r2SCAN+SOC gives hexagonal sodium yttrium oxide (P63/mmc) (-2% uniaxial strain along [11-20]) a volume of 13.8 Å³/atom. When unstrained NaYO2 (C2/c) is measured, the volume is 13.62 Å³/atom (diffraction).

PBEsol gives rhombohedral FrRb2Ag3P2 (francium rubidium silver phosphide) (R-3m) a volume of 28.6 Å³/atom.